First-principles data

hybrid DFT (HSE06) run on cadmium oxide, 2D sheet, at the lattice parameters of SnO finished: valence band maximum below the vacuum level = 6.11 eV
r²SCAN+SOC run on triclinic Li2BiAsF12 [No. 2] (remark: doubtful: it includes the strain energy of another functional's geometry) finished: formation energy per atom = -2.42 eV atom⁻¹
GFN1-xTB (tight binding) run on zinc blende boron phosphide [No. 216], biaxially strained by +2.25% in the (001) plane, cell otherwise fixed finished: calculated lowest direct band-gap energy E_dir = 2.917 eV [measured: BP (F-43m): smallest direct gap = 4.25 eV (film, photo- and electroreflectance)]
DFT (LDA) run on InBi [R-3m] finished: D(E) averaged from about 0.2 eV below to about 0.2 eV above EF = 0.614 states/eV per atom, Fermi velocity averaged over the Fermi surface = 10.50 10⁵ m/s
LDA (VWN) run on monoclinic ordered W0.25Mo0.75Te2 [No. 6], (001) biaxial strain, ε = +2% finished: D(E) averaged from about 0.4 eV below to about 0.4 eV above EF = 0.371 states/eV per atom
DFT (PBEsol) run on trigonal HfWCN [No. 156] finished: mean atomic volume = 11.0 Å^3/atom
DFT (PBEsol) run on tetragonal Mn3Pt [No. 115], (001) biaxial strain, ε = -1.5% finished: lattice parameter a = 3.605 angstrom, lattice parameter c = 3.806 angstrom, density ρ = 12.08 g/cm³, mean NN distance = 2.551 angstrom, shortest center-to-vertex distance in the Mn coordination polyhedron = 2.549 angstrom, maximum first-shell Mn–neighbour separation r_max = 2.677 angstrom
MACE-MPA-0 (machine-learned potential) run on SnSi2O6 [C2], +2.4% biaxial strain in the (010) plane finished: strain-induced change in total energy = 4.805 meV per atom, avg. in-plane stress (+ = tension) = 2.094 GPa
DFT (PBEsol) run on wurtzite aluminum phosphide, under 4 GPa finished: (V − V0)/V0 = -4.134 %
PBE0@PBE run on monoclinic ordered Hf0.4Zr0.6O2 [No. 12] finished: calculated bandgap = 6.17 eV
DFT (PBE) run on monoclinic yttrium niobate [No. 13] finished: lattice parameter a = 5.135 angstrom, b-axis length = 5.489 angstrom, lattice parameter c = 5.342 angstrom, density ρ = 5.451 g/cm³, mean NN distance = 1.979 angstrom, lattice parameter β (conventional cell) = 95.92 ° [measured: YNbO4 (β-fergusonite, C2/c): density = 5.57 g/cm³ (calculated from cell)]
MACE-MPA-0 (machine-learned potential) run on trigonal ordered CuIn0.5Al0.5O2 [No. 164] finished: modulus of rigidity (Hill average) = 42.74 GPa, E_Hill = 115.6 GPa, second-order elastic constant C11 = 172.8 GPa, second-order elastic constant C12 = 81.50 GPa, second-order elastic constant C13 = 87.94 GPa, second-order elastic constant C33 = 378.5 GPa